Computed values

At the r2SCAN level, HfPdMnGa (F-43m) shows a volume of 14.9 Å³ per atom.

According to SCAN, K2CdCl2Br2 (I4/mmm) has a volume of 31.3 Å³ per atom.

According to OFR2, tetragonal BaSrO2 (#123) has a volume of 18.9 Å³ per atom.

At the PBEsol level, Nb2WRe5 (Imm2) shows a volume of 15.4 Å³ per atom.

At the HSE06+D3 level, triclinic C2H6N10S2 (#2) (+0.5% biaxial strain in the (001) plane) shows a volume of 10.8 Å³ per atom.

According to PBEsol, tetragonal ZrCo2P2 (#139) has a volume of 12.4 Å³ per atom.

According to rev-vdW-DF2, orthorhombic tetrafluoromethane (#43) has a volume of 13.1 Å³ per atom. Measurements on CF4 (C2/c) find a volume of 13.28 Å³/atom (diffraction).

At the MACE-MPA-0 (machine-learned potential) level, La6AgAuO12 (C2/m) (-4.5% biaxial strain in the (001) plane) shows a volume of 15.4 Å³ per atom.

According to PBEsol, orthorhombic Ti2NbPt3 (#38) has a volume of 15.6 Å³ per atom.

At the r2SCAN level, orthorhombic PbGe2Si5 (#25) (at 2 GPa) shows a volume of 22.2 Å³ per atom.

At the PBEsol level, TaNbW6 (P4/mmm) (+1% biaxial strain in the (001) plane) shows a volume of 16.2 Å³ per atom.

At the r2SCAN level, K2ZnGeSe4 (P4/nbm) shows a volume of 26.4 Å³ per atom.

According to revTPSS, tetragonal Cs2Cd2SbBi (#99) has a volume of 37.7 Å³ per atom.

At the PET-OMat-S (machine-learned potential) level, Heusler MnNi2Sb (#225) shows a volume of 13.8 Å³ per atom. In experiments on it, the volume is 13.50 Å³/atom (diffraction).

According to r2SCAN+rVV10, SnSiTe3 (P-31m) (+0.75% biaxial strain in the (0001) plane) has a volume of 31.8 Å³ per atom.

According to r2SCAN, trigonal Mg3Hg3Se4Te2 (#156) (at 3 GPa) has a volume of 28.3 Å³ per atom.